According to LAK, orthorhombic TaWMo₄P₆ (Pmm2) (biaxial ε_∥ = +1.6%, (010) plane) has a N(E) within ~0.4 eV of E_F of 0.398 states/eV per atom.

At the PBE+D3(BJ) level, monoclinic Ga₄Al₄N₇As (Pm) (uniaxial strain ∥ [100]: +1.6%, transverse dimensions constant) shows a N(E) within ~0.4 eV of E_F of 0.054 states/eV per atom.

At the PBEsol level, hexagonal ordered Ta₀.₅Nb₀.₅C (P6̄) shows a N(E) within ~0.4 eV of E_F of 0.581 states/eV per atom.

According to SCAN, orthorhombic RuNi₅Cu₂Al₈ (Cmmm) has a N(E) within ~0.4 eV of E_F of 0.361 states/eV per atom.

According to PBE, W3MoGe3Si5 (Cm) (+0.8% uniaxial strain along [001]) has a N(E) within ~0.4 eV of E_F of 0.182 states/eV per atom, an E(ε) − E(0) of 1.086 meV atom⁻¹ and a uniaxial stress (+ tensile, − compressive) of 3.111 GPa.

At the r2SCAN+rVV10 level, orthorhombic MnCoBi (Pnma) shows a N(E) within ~0.4 eV of E_F of 0.537 states/eV per atom, an electron spin polarization in an energy window around E_F of -10.44 % and a largest on-site spin moment of 3.749 μB.

At the r2SCAN+D3(BJ) level, trigonal Nb₃ReS₄Se₄ (P3m1) (biaxial ε_∥ = +2%, (0001) plane) (remark: doubtful) shows a N(E) within ~0.4 eV of E_F of 0.636 states/eV per atom.

According to PBE, orthorhombic RuCoIrPtSi₈ (Pmm2) (biaxial ε_∥ = -2.4%, (001) plane) has a N(E) within ~0.4 eV of E_F of 0.367 states/eV per atom.

According to LDA, trigonal Na₂Ga₂Se₃Te (P3m1) (with the lattice vectors of In₂Ga₂Se₃Te) has a N(E) within ~0.4 eV of E_F of 0.632 states/eV per atom.

At the r2SCAN+rVV10 level, trigonal TaNb₂MoCo₈ (P3m1) shows a N(E) within ~0.4 eV of E_F of 1.155 states/eV per atom, an electron spin polarization in an energy window around E_F of -25.37 % and a largest on-site spin moment of 1.766 μB.

At the PBE level, orthorhombic HfZrCN (Pmn2₁) shows a N(E) within ~0.4 eV of E_F of 0.331 states/eV per atom and an energy relative to the Pmm2 ordering of 14.70 meV atom⁻¹.

At the vdW-DF2 level, monoclinic WMo₃SeTe₇ (Pm) (biaxial ε_∥ = +1.6%, (001) plane) shows a N(E) within ~0.4 eV of E_F of 0.378 states/eV per atom.

At the PBE+D3(BJ) level, monoclinic TiPt₃SSe₇ (Pm) (+1.6% uniaxial deformation along [010]) (remark: doubtful: it relaxed to a cell whose proportions differ from the given one's by over 8%) shows a N(E) within ~0.4 eV of E_F of 0.267 states/eV per atom, an E(ε) − E(0) of 1.836 meV atom⁻¹ and a uniaxial stress (+ tensile, − compressive) of 1.879 GPa.

According to r2SCAN, trigonal NbSiC₂ (P3m1) has a N(E) within ~0.4 eV of E_F of 0.260 states/eV per atom.

At the PBEsol level, Ta3W3C5 (Cm) (on the lattice of Hf3W3C5) shows a N(E) within ~0.4 eV of E_F of 0.392 states/eV per atom.

According to PBE, Pd2SeS3 (Pc) has a N(E) within ~0.4 eV of E_F of 0.193 states/eV per atom.

At the WC level, trigonal HfW₄NbC₆ (P3m1) shows a N(E) within ~0.4 eV of E_F of 0.428 states/eV per atom.

At the LDA level, hexagonal TaReB₄ (P6̄m2) shows a N(E) within ~0.4 eV of E_F of 0.283 states/eV per atom.

At the LDA level, cubic Pt₃Al₇ (Im3̄m) (with the lattice vectors of Pt₃Ga₇) (remark: doubtful) shows a N(E) within ~0.4 eV of E_F of 0.259 states/eV per atom.

According to r2SCAN+rVV10, tetragonal HfSn₃Se₈ (P4̄m2) (pressure: 8 GPa) (remark: doubtful: the average over energy may be far from the value at the Fermi level itself, and can even change the other way) has a N(E) within ~0.4 eV of E_F of 0.172 states/eV per atom.

At the PBE level, ZrFe6Ge6 (P6/mmm) (spins ferromagnetic) shows a N(E) within ~0.4 eV of E_F of 0.859 states/eV per atom, an electron spin polarization in an energy window around E_F of -20.12 % and a largest on-site spin moment of 1.934 μB. Measurements on ZrFe6Ge6 (P6/mmm) find an ordered moment of 1.96 μB (for Fe, 2 K, powder neutron diffraction).

At the TPSS level, SnW3O8 (R-3) (on the lattice of Zr3SnO8) shows a N(E) within ~0.4 eV of E_F of 0.391 states/eV per atom.

At the LDA level, trigonal CrTiNbN₃ (P3m1) (remark: doubtful) shows a N(E) within ~0.4 eV of E_F of 0.818 states/eV per atom.

According to PBE, hexagonal LuLaRu₆Ge₄ (P6/mmm) (pressure: 3 GPa) has a N(E) within ~0.4 eV of E_F of 0.871 states/eV per atom.